First-principles data

According to HSE06, YbNiIn2 (Cmcm) (-3% uniaxial strain along [010], other dimensions held) has a calculated electronic band gap of 0.00 eV.
At the HSE06 level, Cu2HgSiSeTe3 (Cm, No. 8) (ordering with Cm symmetry, 50% of pairs unlike) shows a calculated electronic band gap of 0.00 eV.
At the HSEsol level, Ca2Ni2O5 (P4/mmm, No. 123) (+3.6% biaxial strain parallel to (110), zero out-of-plane strain) (remark: doubtful) shows a calculated electronic band gap of 0.79 eV.
At the TASK level, HfFe2Ge (Fm-3m, No. 225) shows a calculated electronic band gap of 0.44 eV.
At the HSE06 level, zinc sulfide (P3m1, No. 156) (at 2 GPa) shows a calculated electronic band gap of 3.40 eV. When ZnS (phase not stated) at ambient pressure is measured, the band gap is 3.6 eV (300 K).
At the r2SCAN level, Y3InN (Pm-3m) (on the lattice of Y3TiN) shows a calculated electronic band gap of 0.00 eV.
According to r²SCAN+D3(BJ), Ti2I5Br (Amm2) (+1% biaxial strain in the (001) plane) has a calculated electronic band gap of 0.41 eV.
At the rev-vdW-DF2 level, 1T-vanadium disulfide (P-3m1, No. 164) (at 6 GPa) shows a calculated electronic band gap of 0.00 eV.
At the HSE06 level, CoSn (P2_1/c, No. 14) shows a calculated electronic band gap of 0.00 eV. Experiment gives CoSn (P6/mmm) a band gap of 0 eV (metallic, no gap).
At the HISS level, Sr2YScCu4Zn4 (C2/m) (on the lattice of Sr2YScAu4Zn4) shows a calculated electronic band gap of 0.00 eV.
At the HISS level, Sn2Si4C5Ge (Pmm2, No. 25) (at 5 GPa) shows a calculated electronic band gap of 0.00 eV.
According to DSH, bismuth antimonate (I4_1/amd, No. 141) (cell parameters taken from BiVO4) has a calculated electronic band gap of 4.03 eV.
At the r2SCAN level, LaCe2In2 (Imm2, No. 44) (ε_[100] = +0.8%, uniaxial) shows a calculated electronic band gap of 0.00 eV.
According to r2SCAN, Ti2WP2 (P4/mbm, No. 127) (cell parameters taken from Ti2WB2) has a calculated electronic band gap of 0.00 eV.
According to LDA, NaAuTe2 (C2/m) (+2% biaxial strain in the (001) plane) has a calculated electronic band gap of 0.00 eV.
According to WC, Nb5WCo4 (P4/mmm, No. 123) has a calculated electronic band gap of 0.00 eV.